formula; space group; method; result; observed
spinel cadmium indium sulfide; -; r2SCAN+rVV10; "lattice thermal conductivity along a at 300 K by the Boltzmann equation in r2SCAN 6.14 W/(m K); lattice thermal conductivity along b at 300 K by the Boltzmann equation in r2SCAN 6.14 W/(m K); lattice thermal conductivity along c at 300 K by the Boltzmann equation in r2SCAN 6.14 W/(m K); free path beyond which half of the heat is carried at 300 K by the Boltzmann equation in r2SCAN 157.7 nm; mean lattice thermal conductivity with one isotope of each element at 300 K by the Boltzmann equation in r2SCAN 6.16 W/(m K); share of the heat-carrying phonons' scattering that is by four-phonon collisions at 300 K by the Boltzmann equation in r2SCAN 9.8 %"; -
In₂SiTe; #122; r2SCAN+rVV10; "lattice thermal conductivity along a at 300 K by the Boltzmann equation in r2SCAN 6.55 W/(m K); lattice thermal conductivity along b at 300 K by the Boltzmann equation in r2SCAN 6.55 W/(m K); lattice thermal conductivity along c at 300 K by the Boltzmann equation in r2SCAN 5.44 W/(m K); free path beyond which half of the heat is carried at 300 K by the Boltzmann equation in r2SCAN 103.6 nm; mean lattice thermal conductivity with one isotope of each element at 300 K by the Boltzmann equation in r2SCAN 6.27 W/(m K); share of the heat-carrying phonons' scattering that is by four-phonon collisions at 300 K by the Boltzmann equation in r2SCAN 19.9 %"; -
SnCd₂SiAs₄; #82; r2SCAN+rVV10; "lattice thermal conductivity along a at 300 K by the Boltzmann equation in r2SCAN 6.13 W/(m K); lattice thermal conductivity along b at 300 K by the Boltzmann equation in r2SCAN 6.13 W/(m K); lattice thermal conductivity along c at 300 K by the Boltzmann equation in r2SCAN 5.64 W/(m K); free path beyond which half of the heat is carried at 300 K by the Boltzmann equation in r2SCAN 213.1 nm; mean lattice thermal conductivity with one isotope of each element at 300 K by the Boltzmann equation in r2SCAN 6.04 W/(m K); share of the heat-carrying phonons' scattering that is by four-phonon collisions at 300 K by the Boltzmann equation in r2SCAN 15.4 %"; -
delafossite ScAgO₂; -; DFT-r2SCAN; "lattice thermal conductivity along a at 300 K by the Boltzmann equation in r2SCAN 21.19 W/(m K); lattice thermal conductivity along b at 300 K by the Boltzmann equation in r2SCAN 21.19 W/(m K); lattice thermal conductivity along c at 300 K by the Boltzmann equation in r2SCAN 28.92 W/(m K); free path beyond which half of the heat is carried at 300 K by the Boltzmann equation in r2SCAN 45.7 nm; mean lattice thermal conductivity with one isotope of each element at 300 K by the Boltzmann equation in r2SCAN 23.91 W/(m K); share of the heat-carrying phonons' scattering that is by four-phonon collisions at 300 K by the Boltzmann equation in r2SCAN 16.0 %"; -
silver zinc tin sulfide; #121; DFT-r2SCAN; "lattice thermal conductivity along a at 300 K by the Boltzmann equation in r2SCAN 1.58 W/(m K); lattice thermal conductivity along b at 300 K by the Boltzmann equation in r2SCAN 1.58 W/(m K); lattice thermal conductivity along c at 300 K by the Boltzmann equation in r2SCAN 0.84 W/(m K); free path beyond which half of the heat is carried at 300 K by the Boltzmann equation in r2SCAN 7.4 nm; mean lattice thermal conductivity with one isotope of each element at 300 K by the Boltzmann equation in r2SCAN 1.34 W/(m K); share of the heat-carrying phonons' scattering that is by four-phonon collisions in r2SCAN at 300 K 31.8 %"; -
GaSrH₅; #62; DFT-r2SCAN; "lattice thermal conductivity along a at 300 K by the Boltzmann equation in r2SCAN 1.51 W/(m K); lattice thermal conductivity along b at 300 K by the Boltzmann equation in r2SCAN 2.58 W/(m K); lattice thermal conductivity along c at 300 K by the Boltzmann equation in r2SCAN 1.44 W/(m K); free path beyond which half of the heat is carried at 300 K by the Boltzmann equation in r2SCAN 8.2 nm; mean lattice thermal conductivity with one isotope of each element at 300 K by the Boltzmann equation in r2SCAN 1.86 W/(m K); share of the heat-carrying phonons' scattering that is by four-phonon collisions at 300 K by the Boltzmann equation in r2SCAN 25.0 %"; -
YAP (yttrium orthoaluminate); -; DFT-r2SCAN; "lattice thermal conductivity along a at 300 K by the Boltzmann equation in r2SCAN 9.72 W/(m K); lattice thermal conductivity along b at 300 K by the Boltzmann equation in r2SCAN 12.24 W/(m K); lattice thermal conductivity along c at 300 K by the Boltzmann equation in r2SCAN 11.85 W/(m K); free path beyond which half of the heat is carried at 300 K by the Boltzmann equation in r2SCAN 81.2 nm; mean lattice thermal conductivity with one isotope of each element at 300 K by the Boltzmann equation in r2SCAN 11.30 W/(m K); share of the heat-carrying phonons' scattering that is by four-phonon collisions at 300 K by the Boltzmann equation in r2SCAN 3.5 %"; thermal conductivity = 11 W/(m K) (orthorhombic), thermal conductivity = 11 W/(m K) (orthorhombic, single crystal, 300 K, undoped)
cubic zinc(II) sulfide; -; r2SCAN+rVV10; "lattice thermal conductivity along a at 300 K by the Boltzmann equation in r2SCAN 38.64 W/(m K); lattice thermal conductivity along b at 300 K by the Boltzmann equation in r2SCAN 38.64 W/(m K); lattice thermal conductivity along c at 300 K by the Boltzmann equation in r2SCAN 38.64 W/(m K); free path beyond which half of the heat is carried at 300 K by the Boltzmann equation in r2SCAN 303.4 nm; mean lattice thermal conductivity with one isotope of each element at 300 K by the Boltzmann equation in r2SCAN 44.46 W/(m K); share of the heat-carrying phonons' scattering that is by four-phonon collisions at 300 K by the Boltzmann equation in r2SCAN 20.4 %"; thermal conductivity = 27 W/(m K) (300 K), thermal conductivity = 26.6 W/(m K) (sphalerite)
HgCuAgSiS₄; #82; r2SCAN+rVV10; "lattice thermal conductivity along a at 300 K by the Boltzmann equation in r2SCAN 0.80 W/(m K); lattice thermal conductivity along b at 300 K by the Boltzmann equation in r2SCAN 0.80 W/(m K); lattice thermal conductivity along c at 300 K by the Boltzmann equation in r2SCAN 0.44 W/(m K); free path beyond which half of the heat is carried at 300 K by the Boltzmann equation in r2SCAN 9.3 nm; mean lattice thermal conductivity with one isotope of each element at 300 K by the Boltzmann equation in r2SCAN 0.68 W/(m K); share of the heat-carrying phonons' scattering that is by four-phonon collisions at 300 K by the Boltzmann equation in r2SCAN 33.0 %"; -
ordered Mg₀.₇₅Hg₀.₂₅O; #31; DFT-r2SCAN; "lattice thermal conductivity along a at 300 K by the Boltzmann equation in r2SCAN 10.72 W/(m K); lattice thermal conductivity along b at 300 K by the Boltzmann equation in r2SCAN 8.30 W/(m K); lattice thermal conductivity along c at 300 K by the Boltzmann equation in r2SCAN 13.10 W/(m K); free path beyond which half of the heat is carried at 300 K by the Boltzmann equation in r2SCAN 43.8 nm; mean lattice thermal conductivity with one isotope of each element at 300 K by the Boltzmann equation in r2SCAN 11.01 W/(m K); share of the heat-carrying phonons' scattering that is by four-phonon collisions at 300 K by the Boltzmann equation in r2SCAN 15.1 %"; -
Cu2InAlSe4; I-4; r2SCAN+rVV10; "lattice thermal conductivity along a at 300 K by the Boltzmann equation in r2SCAN 5.41 W/(m K); lattice thermal conductivity along b at 300 K by the Boltzmann equation in r2SCAN 5.41 W/(m K); lattice thermal conductivity along c at 300 K by the Boltzmann equation in r2SCAN 5.49 W/(m K); free path beyond which half of the heat is carried at 300 K by the Boltzmann equation in r2SCAN 185.6 nm; mean lattice thermal conductivity with one isotope of each element at 300 K by the Boltzmann equation in r2SCAN 5.47 W/(m K); share of the heat-carrying phonons' scattering that is by four-phonon collisions in r2SCAN with dispersion forces at 300 K 16.8 %"; -
cubic double perovskite barium magnesium tungstate; -; DFT-r2SCAN; "lattice thermal conductivity along a at 300 K by the Boltzmann equation in r2SCAN 7.58 W/(m K); lattice thermal conductivity along b at 300 K by the Boltzmann equation in r2SCAN 7.58 W/(m K); lattice thermal conductivity along c at 300 K by the Boltzmann equation in r2SCAN 7.58 W/(m K); free path beyond which half of the heat is carried at 300 K by the Boltzmann equation in r2SCAN 38.9 nm; mean lattice thermal conductivity with one isotope of each element at 300 K by the Boltzmann equation in r2SCAN 7.65 W/(m K); share of the heat-carrying phonons' scattering that is by four-phonon collisions at 300 K by the Boltzmann equation in r2SCAN 6.0 %"; -